When O4RuTi (space group Cmmm, no. 65) is calculated with DFT (PBE), the atomic volume is 10.8 Å³/atom.
We ran PET-OMat-S (machine-learned potential) on As2Bi2Nb3Ta (space group Cm, no. 8) and found that its atomic volume is 20.6 Å³/atom.
We ran MEAM (force field) on ZrGa2-type Al2Ti (uniaxial strain ε = +2.4% along [100]) and found that its atomic volume is 16.6 Å³/atom. Measurements on unstrained Al2Ti (Cmmm) find a volume of 16.09 Å³/atom (diffraction).
When Bi3N5 (space group Imm2, no. 44) is calculated with DFT (PBE), the atomic volume is 16.2 Å³/atom.
We ran DFT-LDA on SnSiGe2 (space group P3m1) (at 1.5 GPa) and found that its atomic volume is 23.2 Å³/atom.
When CCrNTi (space group R3m, no. 160) is calculated with AM05 (remark: doubtful), the atomic volume is 8.9 Å³/atom.
When HfN6Zr5 (space group P-6m2, no. 187) ((11-20) in-plane biaxial strain of +1.2%) is calculated with PET-OMat-S (machine-learned potential), the atomic volume is 12.3 Å³/atom.
When AsBiFe2K (space group I4mm, no. 107) ((100) in-plane biaxial strain of +2.25%) is calculated with MACE-MPA-0 (machine-learned potential), the atomic volume is 22.8 Å³/atom.
We ran DFT-LDA on Ni3Sb2Sn2 (space group C2/m, no. 12) (uniaxial strain ε = -1.5% along [001]) and found that its atomic volume is 17.2 Å³/atom.
When Mg2O3Zn (space group P-3m1, no. 164) (uniaxial strain ε = -0.5% along [0001]) is calculated with DFT (PBEsol), the atomic volume is 9.4 Å³/atom.
When IrCoNi2Si8 (space group P4mm) is calculated with GFN1-xTB (tight binding), the atomic volume is 14.9 Å³/atom.
When Pb5STe4 (space group I4/mmm, no. 139) (pressurized to 3 GPa) is calculated with DFT (PBEsol), the atomic volume is 30.2 Å³/atom.
When AuGaAl (space group F-43m) is calculated with SevenNet-l3i5 (machine-learned potential), the atomic volume is 19.2 Å³/atom.
When TiNbAl4 (space group Amm2) is calculated with PET-OMAD-S (machine-learned potential), the atomic volume is 16.0 Å³/atom.
We ran DFT (PBE) on CoCr2O4 (space group F-43m, no. 216) ((111) in-plane biaxial strain of -2.25%) and found that its atomic volume is 10.2 Å³/atom. When unstrained CoCr2O4 (Fd-3m) is measured, the volume is 10.34 Å³/atom (diffraction).
We ran MEAM (force field) on L10 CuNi (space group P4/mmm, no. 123) and found that its atomic volume is 11.4 Å³/atom.
When Nb2Se3 (space group P21/m) (+1.2% uniaxial strain along [100]) is calculated with PET-OMAD-S (machine-learned potential), the atomic volume is 19.7 Å³/atom. As measured, unstrained Nb2Se3 (P21/m) has a volume of 20.02 Å³/atom (diffraction).
When HgMg3STe3 (space group Pmm2, no. 25) is calculated with PET-MAD-S 1.6 (machine-learned potential), the atomic volume is 31.4 Å³/atom.
When wurtzite CdTe is calculated with PBEsol+D3(BJ), the atomic volume is 32.6 Å³/atom. When CdTe (F-43m) is measured, the volume is 34.01 Å³/atom (diffraction).
We ran rev-vdW-DF2 on h-BN (space group P63/mmc) (at 3 GPa) and found that its atomic volume is 8.4 Å³/atom. In the lab, BN (P63/mmc) at ambient pressure shows a volume of 9.04 Å³/atom (diffraction).
We ran DFT (PBEsol) on FLi (space group Fm-3m, no. 225) and found that its atomic volume is 8.0 Å³/atom. In the lab, it shows a volume of 8.17 Å³/atom (diffraction).
When Ge3Si2Sn (space group I-4m2, no. 119) is calculated with DFT (PBE), the atomic volume is 24.3 Å³/atom.
We ran MACE-MPA-0 (machine-learned potential) on GeSi3 (space group P3m1, no. 156) and found that its atomic volume is 21.2 Å³/atom.
When Hg2SeTe (space group R3m, no. 160) (pressurized to 3 GPa) is calculated with DFT (PBEsol), the atomic volume is 30.0 Å³/atom.
We ran DFT (PBEsol) on C4Ti2WZr (space group R-3m, no. 166) ((0001) in-plane biaxial strain of -1.5%) and found that its atomic volume is 10.4 Å³/atom.
We ran vdW-DF-cx on Bi2SeTe2 (space group R-3m, no. 166) and found that its atomic volume is 32.9 Å³/atom.
When Cu2Se (space group Pn-3m, no. 224) (pressurized to 1.5 GPa) is calculated with DFT (PBEsol), the atomic volume is 22.2 Å³/atom. In experiments on Cu2Se (F-43m) at ambient pressure, the volume is 16.60 Å³/atom (diffraction).
When CoMo (space group Pm-3m, no. 221) is calculated with DFT (PBEsol), the atomic volume is 13.0 Å³/atom.
When SnTeTi (space group P3m1, no. 156) is calculated with DFT (PBEsol), the atomic volume is 22.8 Å³/atom.
We ran DFT (PBEsol) on GeO4Zr (space group I-4m2, no. 119) and found that its atomic volume is 12.5 Å³/atom. Experimentally, GeO4Zr (I41/a) has a volume of 10.41 Å³/atom (diffraction).
We ran bond-order (force field) on Cd4SeTe3 (space group P-43m, no. 215) ((111) in-plane biaxial strain of +0.5%) and found that its atomic volume is 32.5 Å³/atom.
We ran PET-OMat-S (machine-learned potential) on ZrAl3-type InPd3 and found that its atomic volume is 16.4 Å³/atom.